Simulation summary

Crystal & Space group & Case & measured & Functional & Remark & Result \\
\hline
tetragonal CaMnSb2 & P4/nmm & under biaxial strain of +3% in the (001) plane & unstrained CaMnSb2 (SrZnSb2 type, Pnma): density = 5.43 g/cm³ (single crystal, X-ray density, X-ray diffraction) & r2SCAN & - & unit cell dimension a 4.467 Å; unit-cell edge length c 10.89 Å; crystallographic density Dx 5.174 g/cm^3; average nearest-neighbour interatomic distance 3.010 Å; minimum first-shell coordination distance d_min of Sb 2.771 Å; maximum first-shell Sb–neighbour separation r_max 3.339 Å \\
SiO2 & Fd-3m & +3% uniaxial strain along [111] & unstrained SiO2 (Fd-3m): volume = 15.04 Å³/atom (diffraction) & MACE-MPA-0 (machine-learned potential) & - & volume per atom 17.5 A^3/atom \\
tetragonal As4Mg2SiSn & I-4 & under biaxial strain of -1% in the (100) plane & - & r2SCAN & - & E_onset (α = 10 μm⁻¹) 2.217 eV; reflectance at 589 nm 35.47 %; real part of the complex refractive index at 589 nm 3.924; extinction coefficient k at 589 nm 0.277; real part of the complex refractive index at 193 nm 1.530; extinction coefficient k at 193 nm 2.350 \\
orthorhombic BaO3Sr3 & Ima2 & - & - & HSE06 & - & formation enthalpy -2.19 eV/atom \\
cubic BaBi2 & Fd-3m & - & - & r2SCAN & doubtful & ΔE (vs. P21/m phase) 152.4 meV/atom \\
monoclinic In2O3 (indium sesquioxide) & C2/m & at 15 gigapascals & - & PBEsol+D3(BJ) & - & directional harmonic mean hole mass ⟨1/mh*⟩⁻¹ 1.171 m0 \\
monoclinic C3H3BrN2O3 & P2_1/m & at 4 gigapascals & - & HSE06+D3 & - & volume per atom 10.0 A^3/atom \\
orthorhombic AsCd4ISe2 & Aem2 & - & - & r2SCAN & - & calculated band gap 0.39 eV \\
rhombohedral ClLi4N & R-3m & under biaxial strain of +3% in the (10-10) plane & - & WC & - & calculated Eg (direct) 1.564 eV \\
hexagonal NaNbTe2 & P-6m2 & - & - & PBEsol+SOC & - & calculated band gap 0.25 eV \\
rhombohedral AuInO2 & R-3m & - & - & MACE-MPA-0 (machine-learned potential) & - & lowest optical phonon frequency at Γ (imaginary shown as negative) 84.86 cm⁻¹ \\
tetragonal AgCdPS4 & I-4 & - & - & WC & - & directional harmonic mean hole mass ⟨1/mh*⟩⁻¹ 0.748 m0 \\